Calculated properties

In experiments on Ti2Ga (P63/mmc), c = 5.501 Å (B8_2 (Ni2In type)). the Ti-Ga compound Ti₂Ga (space group P6₃/mmc) was studied in DFT (PBEsol), where its length of lattice vector c equals 5.384 Å.
As measured, LiYF4 (I41/a) has a band gap of 10.0 eV (scheelite). Within r²SCANh, YLF (space group I4₁/a) (at the r²SCAN equilibrium geometry) is found to have a computed VBM–CBM gap of 9.98 eV.
Measurements on Os (P63/mmc) find a shear modulus of 275.2 GPa (single crystal, Hill average of measured single-crystal constants), a Young's modulus of 620 GPa (hexagonal, 298 K), a Poisson's ratio of 0.25 (hexagonal, 293 K), a C11 of 749.5 GPa (single crystal, 300 K), a C12 of 229.9 GPa (single crystal, 300 K) and a C13 of 217.8 GPa (single crystal, 300 K). Within MS2, hexagonal close-packed osmium is found to have a G_iso of 292 GPa, a polycrystalline Young's modulus E of 719 GPa, an orientation-averaged Poisson's ratio of 0.233, a single-crystal elastic constant C11 of 820 GPa, a single-crystal elastic constant C12 of 251 GPa and a single-crystal elastic constant C13 of 244 GPa.
palladium iodate (space group Pbca) (structure relaxed with r2SCAN+rVV10) was studied in G0W0 and the Bethe-Salpeter equation, for the lowest exciton, which may be dark or indirect (remark: estimated for the indirect exciton, with the direct one at 1.76 eV), where its computed opt. band gap equals 1.64 eV.
MnSiO3 (space group P21/c) was studied in PBE0 (remark: in its own antiferromagnetic order), where its total magnetic moment per atom equals 0.00 μB per atom.
Within revPBE, pyrochlore yttrium dititanate (space group Fd3̄m) is found to have a computed VBM–CBM gap of 2.78 eV.
When YbTe (Fm-3m) is measured, the zone-centre TO phonon is 98 cm⁻¹ (IR). Within B3LYP, ytterbium telluride (space group Fm3̄m) (remark: without LO-TO splitting) is found to have a highest optical phonon frequency at Γ of 92 1/cm.
Experiment gives LaSi (Pnma) a formation enthalpy of -130 kJ/mol (298 K). FeB-type lanthanum monosilicide was studied in revTPSS, where its ΔEf equals -0.82 eV per atom.